At the PBE level, orthorhombic SnSiO4 [Cmmm] (uniaxial [001] strain of +1%) shows an energy relative to the unstrained cell of 1.020 meV/atom and a uniaxial stress, positive in tension of 3.346 GPa. According to PBEsol, orthorhombic CoNi3Si2 [Pmc21] (sheared by +3% between the [100] and [010] axes) has a density of states within about 0.4 eV of the Fermi level of 0.529 states/eV per atom, an energy relative to the unstrained cell of 2.716 meV/atom and a shear stress of 2.721 GPa. At the r²SCAN+rVV10 level, Au4SnSiSb4 [Amm2] (remark: doubtful: it includes the strain energy of another functional's geometry) shows a formation energy of 0.18 eV per atom. According to PBE, tetragonal PtNiCo2 [P4mm] has a volume of 12.3 Å³ per atom. At the GFN1-xTB (tight binding) level, Sn3Si [P3m1] shows a volume of 30.9 Å³ per atom. At the PET-MAD-S 1.6 (machine-learned potential) level, CoP3 [Im-3] (+0.75% biaxial strain in the (111) plane) shows an energy relative to the unstrained cell of 1.349 meV/atom and a mean in-plane stress, positive in tension of 2.037 GPa. At the MACE-MPA-0 (machine-learned potential) level, tetragonal Sr2ZrSnO6 [I4/m] (uniaxial [001] strain of +0.8%) shows a volume of 14.1 Å³ per atom. At the rev-vdW-DF2 level, rhombohedral Ge2Sb4Se3Te5 [R3m] (under biaxial strain of +0.75% in the (0001) plane) shows a volume of 29.3 Å³ per atom. In experiments on S (rhombic α, Fddd), the density is 2.07 g/cm³ (293 K). At the PBE level, trigonal S [P3221] shows a density of 1.564 g/cm³, a mean distance to the nearest neighbour of 2.078 Å, a lattice constant c of 4.423 Å and a mean distance from the S site to its 2 nearest neighbours of 2.078 Å. At the PBEsol level, Zn8S5Se3 [P3m1] shows a volume of 20.4 Å³ per atom. According to PBE+D3(BJ), hexagonal In2SeS [P-6m2] (under biaxial strain of -1.6% in the (0001) plane) has a lattice constant a of 3.881 Å, a lattice constant c of 16.59 Å, a density of 5.227 g/cm³, a mean distance to the nearest neighbour of 2.578 Å, a shortest distance from In to its first shell of neighbours of 2.532 Å and a longest distance from In to its first shell of neighbours of 2.787 Å. According to PBE0@PBE, trigonal Ga2AlP3 [P3m1] has a computed smallest direct gap of 2.978 eV. According to PET-OMat-S (machine-learned potential), hexagonal LaOs3Si2 [P6/mmm] (remark: without LO-TO splitting) has a highest zone-center phonon of 427 cm⁻¹. According to HSEsol, Ge2VBiS5 [P3m1] (at 3 GPa) (remark: doubtful: the step to a band edge, which was taken from another method's bands, may not hold here) has a computed band gap of 0.48 eV. According to rev-vdW-DF2, Pb4C3Ge [P3m1] has a density of states within about 0.2 eV of the Fermi level of 0.301 states/eV per atom. Experiment gives FeNi3 (Pm-3m) an ordered moment of 2.97 μB (for Fe, neutron diffraction). At the PBE level, L12 FeNi3 shows a density of states within about 0.2 eV of the Fermi level of 0.736 states/eV per atom, a spin polarisation near the Fermi level of -57.93 % and a largest spin moment on one atom of 2.867 μB. According to PBE+SOC, a sheet of BiSbSTe2 (+0.5% biaxial strain in its plane) has an electron affinity of 4.79 eV. According to rVV10, tetragonal BaSnO2 [P4mm] (with the lattice vectors of PbSnO2) (remark: without LO-TO splitting) has a highest zone-center phonon of 435 cm⁻¹. At the PBE0@PBE level, orthorhombic SnGeN2 [Ima2] (under biaxial strain of +0.5% in the (001) plane) (remark: doubtful: the step to a band edge, which was taken from another method's bands, may not hold here) shows a computed band gap of 2.02 eV. At the PBE level, monoclinic Mg2ScGa3O8 [Cm] (+1.5% (001) biaxial strain, out-of-plane dimension fixed) shows an energy relative to the unstrained cell of 4.892 meV/atom and a mean in-plane stress, positive in tension of 4.753 GPa. At the vdW-DF-cx level, rhombohedral ScBiFe2O6 [R3] (FM) shows a formation energy of -1.95 eV per atom. At the LDA level, NaSrTa2O6 [Cmmm] (+2% biaxial strain in the (001) plane) shows a volume of 12.7 Å³ per atom. According to PBE, trigonal Ti2NbS2Se4 [P3m1] (with the lattice vectors of Ti2VS2Se4) has a density of states within about 0.2 eV of the Fermi level of 0.415 states/eV per atom. According to RPBE, rhombohedral Ca3Ce3CdPb [R-3m] has a density of states within about 0.2 eV of the Fermi level of 2.247 states/eV per atom, a spin polarisation near the Fermi level of 47.58 % and a largest spin moment on one atom of 1.069 μB. According to PBE, C15 YAl2 (under biaxial strain of -1% in the (001) plane) has a volume of 20.0 Å³ per atom. Experimentally, PtFe (P4/mmm) has a net moment of 1.7 μB/atom. At the PBE level, L10 PtFe shows a magnetic moment of 1.65 μB per atom. Experiment gives unstrained BN (hexagonal, P63/mmc) a band gap of 6.4 eV (approximate). At the rVV10 level, hexagonal BN [P63/mmc] (under biaxial strain of +1.2% in the (0001) plane) shows a computed band gap of 3.48 eV. At the PBEsol level, monoclinic Mg5ZnS6 [C2/m] shows an electron effective mass of 0.38 electron masses. According to PET-OMat-S (machine-learned potential), ScHf2V [Pmm2] has a lowest optical phonon at the zone centre (negative if imaginary) of 55.78 cm⁻¹. At the PET-MAD-S 1.6 (machine-learned potential) level, rhombohedral ScAlN2 [R3m] shows a formation energy of -1.64 eV per atom. According to PBE, hexagonal close-packed Ta has a density of states within about 0.2 eV of the Fermi level of 1.231 states/eV per atom and a mean Fermi velocity of 5.167 10⁵ m/s. In the lab, PbHfO3 (perovskite, Pbam) shows a band gap of 3.4 eV (optical measurement). At the PBE level, cubic PbHfO3 [Pm-3m] (relaxed from Pm-3m) shows a computed band gap of 2.45 eV.